First-principles data

Calculations on F₆LaLu [P2/m, No. 10] (in the YLuF₆ lattice) with DFT-PBE (remark: doubtful) yield a lowest q = 0 optical phonon frequency ν_opt (minus sign if imaginary) of -168.2 cm-1.

Calculations on Ge₂TaW [R3̄m, No. 166] with DFT-PBEsol (remark: doubtful: it includes the strain energy of another functional's geometry) yield a ΔE_f of 0.46 eV/atom.

Calculations on Mn6SnGeC2 [P4/mmm] with DFT-PBE yield a ΔE_f of -0.05 eV/atom.

Calculations on MnNi₆Pt [P4/mmm, No. 123] (-1% [110] uniaxial strain) with DFT-PBEsol yield a cell length a of 3.536 Å, a c of 7.161 Å, a density of 11.17 g/cc, an average nearest-neighbor distance of 2.480 Å, a shortest Ni–X distance (X in the first shell) of 2.478 Å and a first-shell Ni bond distance (max.) of 2.555 Å.

With PET-OMat-S (machine-learned potential), we obtain for SnSi11 [C2] a volume per atom of 21.4 Å3/atom.

Calculations on ordered Hf₀.₂₅Zr₀.₂₅Ti₀.₅O₂ [C222, No. 21] (+0.75% biaxial strain parallel to (001)) with B3LYP yield a calculated direct band gap of 4.056 eV.

With MACE-MPA-0 (machine-learned potential), we obtain for ordered Ga₀.₅Al₁.₅O₃ [R3, No. 146] a lowest q = 0 optical phonon frequency ν_opt (minus sign if imaginary) of 209.4 cm-1.

Calculations on ordered ThPSe₀.₅S₀.₅ [P2₁/m, No. 11] (P = 3 GPa) with DFT (r2SCAN) yield an electronic DOS in a window of about ±0.4 eV centered on the Fermi energy of 0.234 states/eV per atom.

With r2SCAN+rVV10, we obtain for FeO₃Sb [R3c, No. 161] (remark: not the ground state) a maximum spin magnetic moment on a single atom of 4.117 Bohr magnetons.

Calculations on HfNbC2 [R-3m] with DFT-PBE yield a density of 10.34 g/cc, an average nearest-neighbor distance of 2.268 Å, a cell length a of 3.221 Å, a c of 15.84 Å and a ⟨d⟩ from the Nb site to its 6 NNs of 2.254 Å.

With DFT-PBEsol, we obtain for Se₅TaV [I4mm, No. 107] (P = 4 GPa) an electronic DOS in a window of about ±0.2 eV centered on the Fermi energy of 0.610 states/eV per atom.

With DFT-PBEsol, we obtain for Co3ZnC [Pm-3m] a magnetic moment of 0.20 Bohr magnetons per atom.

Calculations on rock-salt AlSb [Fm-3m] (at 0.5 GPa) with DFT-PBE yield an electronic DOS in a window of about ±0.2 eV centered on the Fermi energy of 0.577 states/eV per atom, an avg. Fermi velocity v_F of 8.758 10⁵ m/s and an enthalpy relative to the wurtzite phase of 192.3 meV/atom.

Calculations on kieserite-type CoH₂O₅Se with DFT-PBE yield a ΔE_f of -0.77 eV/atom.

Calculations on AuLi₂Sn [F4̄3m, No. 216] (-2.4% biaxial strain parallel to (111)) with rev-vdW-DF2 yield an electronic DOS in a window of about ±0.2 eV centered on the Fermi energy of 0.249 states/eV per atom, an avg. Fermi velocity v_F of 10.49 10⁵ m/s, an E(ε) − E(0) of 8.622 meV/atom and a mean in-plane normal stress in the tension-positive convention of -3.319 GPa.

With vdW-DF-cx, we obtain for Ba₂O₉SrTi₃ [Pmm2, No. 25] a calculated energy band gap of 1.79 eV.

Calculations on Ba₃In₂O₆ [I4/mmm, No. 139] (-1.6% biaxial strain parallel to (100)) with DFT-PBEsol (remark: doubtful) yield a c of 21.28 Å and a shortest Ba–X distance (X in the first shell) of 2.530 Å. Experiment gives unstrained Ba3In2O6 (I4/mmm) a = 4.187, c = 21.704 Å (diffraction).

With DFT-PBEsol, we obtain for GaMn₃ [Pm, No. 6] (-0.75% biaxial strain parallel to (001)) a first-shell Mn bond distance (max.) of 2.602 Å and an ε_zz (z normal to the (001) plane) of 0.412 %.

Calculations on ordered In₀.₅Ga₀.₂₅Al₀.₂₅N [P2₁, No. 4] (shear strain of +3% between the [100] and [010] directions) with PET-MAD-S 1.6 (machine-learned potential) yield an E(ε) − E(0) of 2.508 meV/atom and a shear stress of 2.113 GPa.

Calculations on a nanosheet of AlTe with PET-OMat-S (machine-learned potential) yield an average in-plane Young's modulus of the sheet of 21.69 N/m.

Calculations on GeRb₂S₃ [C2/m, No. 12] (+0.5% biaxial strain parallel to (100)) with MACE-MPA-0+D3(BJ) (machine-learned potential) yield a volume per atom of 30.7 Å3/atom. Experiment gives unstrained GeRb2S3 (C2/m) a volume of 30.40 Å³/atom (296 K, diffraction).

Calculations on LaLuN2 [P4/mmm] with PET-OMat-S (machine-learned potential) yield a ΔE_f of -1.49 eV/atom.

Calculations on B1 NSc with DFT-PBE yield a volume per atom of 11.5 Å3/atom. Measurements on it find a volume of 11.46 Å³/atom (diffraction).

Calculations on ordered Ga₀.₇₅Al₀.₂₅P [Amm2, No. 38] (-1% biaxial strain parallel to (001)) with PW91 yield an electron band mass of 0.27 m₀.

Calculations on ordered W₀.₂₅Mo₀.₇₅S₂ [Imm2, No. 44] (-1% [001] uniaxial strain) with DFT (LDA) yield a calculated energy band gap of 0.86 eV.

Calculations on Ba4PbO5 [I4/mmm] with SevenNet-0 (machine-learned potential) yield a G_Hill of 30.36 GPa, a Hill-averaged Young's modulus of 78.86 GPa, an elastic stiffness c11 of 103.3 GPa, an elastic stiffness c12 of 48.05 GPa, an elastic stiffness c13 of 44.13 GPa and an elastic stiffness c33 of 108.7 GPa.

Calculations on AlGa₂N₄Y [I4̄, No. 82] (+0.8% [001] uniaxial strain) with optB88-vdW yield a hole effective mass m_h* harmonically averaged over directions of 1.790 m₀.

With PET-OMat-S (machine-learned potential), we obtain for B1 LaSb (+1.5% biaxial strain parallel to (001)) a volume per atom of 36.0 Å3/atom. Experiment gives unstrained LaSb (Fm-3m) a volume of 34.35 Å³/atom (diffraction).

With rSCAN, we obtain for S₃W [P6/mmm, No. 191] (remark: doubtful: it includes the strain energy of another functional's geometry) an energy relative to the P4/nmm phase of 47.90 meV/atom.

Calculations on Fe₅Ge₂HfSn₂ [Cm, No. 8] with RPBE (remark: doubtful: it includes the strain energy of another functional's geometry) yield a ΔE_f of -0.01 eV/atom.

With SevenNet-l3i5 (machine-learned potential), we obtain for ordered Sn₀.₅Si₀.₅O₂ [C2, No. 5] (+1.5% biaxial strain parallel to (100)) an E(ε) − E(0) of 1.308 meV/atom and a mean in-plane normal stress in the tension-positive convention of 0.720 GPa.

With DFT-PBE, we obtain for In3Ga2AlP6 [P3m1] a ΔE_f of -0.32 eV/atom.